Simulation summary

Q: What does HSE06@PBE give for ZrGeO4 (space group Cmmm)?
A: The calculated energy gap is 3.07 eV.

Task: estimate the PBE+D3(BJ) result for InAuSb2 (space group P3m1).
Answer: density of electronic states g(E) within roughly 0.2 eV on either side of the Fermi level 0.534 states/eV per atom and average electron speed at the Fermi level 6.383 10⁵ m/s

Task: estimate the Vashishta (force field) result for wurtzite InP (space group No. 186) ((0001) plane strained biaxially by -2%).
Answer: min. optical phonon freq. at Γ (imag. as negative) 74.45 1/cm

Task: estimate the PET-MAD-S 1.6 (machine-learned potential) result for B2 RuHf (space group Pm-3m).
Answer: K<sub>0</sub> 152 GPa

Q: What does HSE06 give for the iron indium oxide FeInO<sub>3</sub> (space group No. 155) (at a pressure of 4 GPa)?
A: The calculated energy gap is 3.74 eV.

Q: What does PBE give for Hg<sub>2</sub>SSe (space group No. 38) (remark: doubtful: it includes the strain energy of another functional's geometry)?
A: The formation energy is 0.07 eV/atom.

Q: What does GLLB-SC give for Ge4SeTe3 (space group C2/m) (remark: doubtful)?
A: The conduction-band effective mass is 0.06 m_e.

Q: What does PBEsol give for intermetallic YHf<sub>2</sub>Zr (space group No. 187) (at a pressure of 1.5 GPa)?
A: The density of electronic states g(E) within roughly 0.2 eV on either side of the Fermi level is 0.903 states/eV per atom and the average electron speed at the Fermi level is 2.697 10⁵ m/s.

Task: estimate the PBEsol result for KYPdO3 (space group Imm2).
Answer: ρ 5.718 g/cc, average nearest-neighbor distance 2.104 Å, cell length a 3.405 Å, lattice parameter b 3.925 Å, cell parameter along the c axis 12.27 Å and average of the 4 shortest interatomic distances from the Pd site 2.018 Å

Q: What does PBE give for cubic ReO<sub>3</sub> (+2% strain along [001], no Poisson relaxation)?
A: The min. optical phonon freq. at Γ (imag. as negative) is 296.5 1/cm.

Q: What does HSE06@PBE give for CaAl2HfO6 (space group R32) (at 7.5 GPa)?
A: The calculated smallest direct gap is 5.955 eV.

Task: estimate the PET-OMat-S (machine-learned potential) result for NbSSe (space group No. 164) (ordered, space group P-3m1, 10% unlike pairs) (remark: doubtful: it includes the strain energy of another functional's geometry).
Answer: ΔE relative to the P-6m2 ordered structure (30% unlike pairs) -5.331 meV/atom

Q: What does WC give for PdCoOSe (space group R3m) (-0.75% uniaxial strain along [0001])?
A: The density of electronic states g(E) within roughly 0.2 eV on either side of the Fermi level is 0.622 states/eV per atom and the average electron speed at the Fermi level is 2.145 10⁵ m/s.

Q: What does LDA give for the strontium cobalt arsenide SrCo<sub>2</sub>As<sub>2</sub> (space group No. 139)?
A: The net magnetic moment μ is 0.12 μB per atom.

Task: estimate the LDA result for K2NiF4 (space group I4/mmm).
Answer: net magnetic moment μ 0.00 μB per atom

Q: What does r2SCAN give for intermetallic ZrIr (space group No. 221)?
A: The average volume per atom is 17.9 A^3/atom.
Experiment gives it a volume of 18.26 Å³/atom (diffraction).